Computed values

IrCsS2 (11-20) surface [No. 194], film thickness 7.5 Å by PBEsol → conduction band minimum below the vacuum level 2.56 eV
HgCu2GeSSe3 [No. 8] by PBEsol → ΔEf -0.26 eV per atom
Bi3Sb3Se2Te7 [No. 8], sulfur at the selenium position (next to 1 Bi and 2 Sb), 1 in every 6 substituted by r2SCAN+rVV10 (remark: doubtful: it includes the strain energy of another functional's geometry) → ΔE_sub 0.05 eV
Ga3Zn4CuNd2 [No. 115] by HSE06 → total magnetic moment per atom 0.63 Bohr magnetons per atom
HfTaSeTe3 [Pm] by BEEF-vdW → electronic DOS in a window of about ±0.4 eV centered on the Fermi energy 0.472 states/eV per atom
RuTi3 (010) surface [No. 71], film thickness 6.7 Å by r2SCAN → specific surface energy 2.26 J/m²
Fe4Ge [No. 87] by SevenNet-l3i5 (machine-learned potential) (remark: doubtful: it relaxed to a cell whose proportions differ from the given one's by over 8%) → polycrystalline shear modulus in the Voigt-Reuss-Hill approximation 40.98 GPa, isotropic Young's modulus in the Voigt–Reuss–Hill (VRH) scheme 111.5 GPa, elastic modulus C11 179.6 GPa, elastic modulus C12 83.43 GPa, elastic modulus C13 132.2 GPa, elastic modulus C33 159.2 GPa
AgYS2 (11-20) surface [No. 156], film thickness 6.0 Å by r2SCAN → ionisation energy 5.24 eV
Cs2MnI6 [Fm-3m] by PBEsol+U+SOC → total magnetic moment per atom 0.39 Bohr magnetons per atom
rhombohedral perovskite CuLaO3, hafnium at the lanthanum position, 1 in every 8 substituted by r2SCAN → unit cell dimension a 5.446 Å, c lattice constant 13.38 Å, mean distance between the dopant and its 9 nearest neighbours 2.379 Å, relative change in volume per atom 0.040 %
2H β-gallium selenide, chromium at the gallium position, 1 in every 16 substituted by HSE06+D3(BJ) → calculated E_LUMO − E_HOMO 0.000 eV
PbPo [Fm-3m] by r2SCAN → cell volume per atom 37.0 Å³ per atom; vs lab value: volume = 35.77 Å³/atom (diffraction)